Calculated properties

r2SCAN meta-GGA predicts that K2Ni12As7 [P-6] has a volume of 14.1 Å³ per atom. As measured, it has a volume of 13.72 Å³/atom (diffraction).
r2SCAN meta-GGA predicts that Ba<sub>2</sub>AgZn<sub>6</sub>Ga [C2/m] has a width of hyperbolic range of 0.00 eV and a mean interband ε2 from 800 to 2500 nm of 44.
r2SCAN meta-GGA gives Y<sub>8</sub>CoIr<sub>2</sub> [C2/m] a resistivity times mean free path along worst axis of 48.2 ×10⁻¹⁶ Ω m².
r2SCAN shifted to the HSE06 gap predicts that ZrNF [P2<sub>1</sub>/c] has a refractive index at long wavelengths of 2.30, an electronic permittivity of 5.31, a refractive index at 589 nm of 2.40, a birefringence at long wavelengths of 0.451, a birefringence at 589 nm of 0.541 and a Abbe number of 17.
r2SCAN meta-GGA predicts that Sc8MgC5 [C2/m] has a states at the Fermi level of 0.39 per eV per atom.
r2SCAN meta-GGA gives RuPtGa<sub>2</sub> [P4/mmm] a states at Fermi level with spin-orbit coupling of 0.24 per eV per atom.
r2SCAN+rVV10 gives Sr6Sn2NS [Fm-3m] a mean Bader basin volume (Sr) of 21.7 Å³, a mean Bader basin volume (Sn) of 66.6 Å³, a mean Bader basin volume (N) of 20.2 Å³ and a mean Bader basin volume (S) of 31.6 Å³.
r2SCAN meta-GGA gives ThEu2H8 [No. 71] a field gradient Vzz (Eu) of 4.48 ×10²¹ V/m², a field gradient's asymmetry (Eu) of 0.19, a quadrupole coupling size (Eu) of 97.7 MHz, a highest NQR line (Eu) of 29.1 MHz, a field gradient Vzz (Th) of -6.90 ×10²¹ V/m² and a field gradient's asymmetry (Th) of 0.27.